Computed values

Compound; Symmetry; System; measured; Functional; Result
PbICl; Pnma; -; -; rev-vdW-DF2; "density 6.76 g/cm³; energy above competing phases -2 meV/atom"
CsSb2F7; C2; -; -; PBE0; "calculated least direct gap 6.66 eV; density 3.88 g/cm³"
NiAs-type TiSe; P63/mmc; -; -; r2SCAN; "density 5.83 g/cm³; energy above competing phases 34 meV/atom; cohesive energy 4.85 eV/atom; states at Fermi level 0.57 per eV per atom"
C2HN3; Cc; -; -; HSE06; calculated band gap 5.4 eV
CaLa2H4O2; Imm2; -; -; r2SCAN; formation energy -1.8 eV per atom
Sr4NiAu; Pmc21; wavelength: 633, thickness: 10; -; PBEsol; "contrast of the reflectance between polarisations at 633 nm 6 points; mean absorption of a small sphere in water from 400 to 700 nm 40.6 μm² per μm³; mean absorption of a small sphere in water from 700 to 1350 nm 8.0 μm² per μm³; mean ε2 of the transitions between bands from 800 to 2500 nm 29.5"
Ti4NbC4N; R-3m; -; -; r2SCAN; "energy above competing phases 12 meV/atom; states at Fermi level 0.27 per eV per atom"
TiAlSi; Cmcm; -; -; r2SCAN; "highest vibration at Γ, without the longitudinal shift 403 cm⁻¹; lowest optical vibration 177 cm⁻¹; root-mean-square frequency of the vibrations 278 cm⁻¹"
LiZrRuRh; F-43m; -; -; r²SCAN+rVV10; "mean absorption of a small sphere in water from 700 to 1350 nm 2.8 μm² per μm³; mean absorption of a small sphere in water from 400 to 700 nm 15.7 μm² per μm³"
Ag2InRhF8; P2; -; -; r²SCAN+rVV10; "density 5.57 g/cm³; energy above competing phases 63 meV/atom; cohesive energy 3.73 eV/atom"
KBiOF2; P4/nmm; -; -; r2SCAN; magnetic moment 0.0 μB per atom
Li2MgAl; F-43m; compare: mixture; -; BEEF-vdW against the same mixture; energy in BEEF-vdW above the mixture of its competing phases 27 meV per atom
MgGaF5; C2221; -; -; r²SCAN+rVV10; volume 11 Å³ per atom
L12 TaIr3; -; -; density 20.6 g/cm³ (approximate); r2SCAN; "density 21.24 g/cm³; energy above competing phases -160 meV/atom; cohesive energy 8.08 eV/atom; states at Fermi level 0.28 per eV per atom"
LiBe2F5; P21; -; -; r²SCAN+rVV10; magnetic moment 0.0 μB per atom
Ba2YPaO6; Fm-3m; -; -; r2SCAN; "density 6.73 g/cm³; cohesive energy 6.77 eV/atom"
(HCl)(HI)2; Cmc21; -; -; r²SCAN+rVV10; "field gradient Vzz at I 85.90 10²¹ V/m²; asymmetry η of the gradient at I 0.23; frequency of ¹²⁷I's highest NQR line 424.2 MHz"
InAlSiO4; P63; -; -; HSE06; formation energy -2.5 eV per atom
YbNiPF; P4/nmm; -; -; r2SCAN; formation energy -2.2 eV per atom
In2Ga4O9; P-3c1; -; -; r2SCAN; formation energy -2.0 eV per atom
LuHg8Ga; R-3m; compare: mixture; -; RPBE; "volume in RPBE 26.58 Å³ per atom; formation energy in RPBE 0.178 eV per atom"
Sc3Ru2Ag3; P4/mmm; -; -; r2SCAN; magnetic moment 0.0 μB per atom
RbN3; R-3m; -; RbN3 (I4/mcm): formation enthalpy -0.29 kJ/mol; r²SCAN+rVV10; formation energy -0.2 eV per atom
ScTe4; P4/mcc; -; -; PBEsol; "coherence length without defects 1867 nm; product of λ and the phonons' mean square energy 79 meV²; London penetration depth without defects 73 nm; logarithmic mean energy of the phonons that couple 10.8 meV"
Ba3SnN; Cmcm; -; -; a learned potential, on a structure that the potential relaxed and DFT didn't; "volume by a learned potential, on a structure that it relaxed and DFT didn't 32.57 Å³ per atom; formation energy by a learned potential, on a structure that it relaxed and DFT didn't -0.593 eV per atom; energy above rivals by a learned potential, on a structure that it relaxed and DFT didn't 86 meV per atom"
HfTe3; C2/m; -; -; rev-vdW-DF2; formation energy -0.4 eV per atom
Hf(CN2)2; Pn-3m; -; -; r²SCAN+rVV10; static dielectric constant 5
TlBa2Br3F2; I4/mmm; -; -; r²SCAN+rVV10; "density 5.40 g/cm³; energy above competing phases 64 meV/atom; cohesive energy 4.41 eV/atom"
PbICl3; C2/m; -; -; DD-RSH-CAM with spin-orbit coupling; calculated band gap 3.2 eV
SrO; P63/mmc; -; SrO (Fm-3m): volume 17.01 Å³/atom (diffraction); optB86b-vdW; volume 17 Å³ per atom
LaPdSi3; I4mm; -; -; PBEsol with the coupling to phonons; Sommerfeld coefficient γ 4.68 mJ/(mol K²)
Li4Be2P2S; I4/mmm; -; -; r2SCAN; volume 14 Å³ per atom